DFT results

When CaCd2As2 in P-3m1 is calculated with DFT (r2SCAN), the volume is 24 Å³/atom. When CaCd2As2 (P-3m1) is measured, the volume is 23.99 Å³/atom (diffraction). When K2NaInAs2 in Ibam is calculated with DFT-PBE, the volume is 30 Å³/atom. Experimentally, it has a volume of 29.26 Å³/atom (diffraction). When YBeO2F in C2221 is calculated with DFT (r2SCAN), the volume is 11 Å³/atom. When B3AsO6 in Pnn2 is calculated with DFT (r2SCAN), the volume is 12 Å³/atom. When CaLa3V4O12 in Pm is calculated with DFT (r2SCAN), the volume is 12 Å³/atom. We ran DFT-PBE on barium arsenide in P4/mbm and found that its volume is 36 Å³/atom. When HgHfS2 in R-3m is calculated with r²SCAN+rVV10, the volume is 24 Å³/atom. We ran hybrid DFT (HSE06) on CaGeF6 in Pna21 and found that its volume is 14 Å³/atom. When dinickel boride in Fddd is calculated with DFT (r2SCAN), the volume is 9 Å³/atom. In experiments on Ni2B (I4/mcm), the volume is 8.82 Å³/atom (diffraction). We ran DFT-PBE on CsZn2AlTe4 in Ama2 and found that its volume is 38 Å³/atom. When FeOCl in Pca21 is calculated with r²SCAN+rVV10, the volume is 20 Å³/atom. Experimentally, FeOCl (Pmmn) has a volume of 16.47 Å³/atom (diffraction). We ran HSEsol on Cs2TiSe3 in Cmcm and found that its volume is 34 Å³/atom.